Task: estimate the PET-OMAD-S (machine-learned potential) result for Cd7S4Se3TeZn in Pm, No. 6.
Answer: volume 26.3 Å³/atom

Task: estimate the WC result for AlInO3 (100) in C2/m, No. 12 (slab thickness = 6.3 Å).
Answer: calculated smallest direct gap 2.623 eV

Q: What does PBE0@PBE give for KS2Sb (001) in C2/c, No. 15 (slab thickness = 5.8 Å)?
A: The calculated band gap is 2.90 eV.
Experiment gives bulk KS2Sb (C2/c) a band gap of 1.67 eV (polycrystal, 300 K, database entry flagged as not calculated).

Q: What does PET-OMat-S (machine-learned potential) give for ordered MgS0.5Se0.5 (11-20) in P3m1, No. 156 (slab thickness = 4.1 Å)?
A: The surface energy is 0.40 J/m2.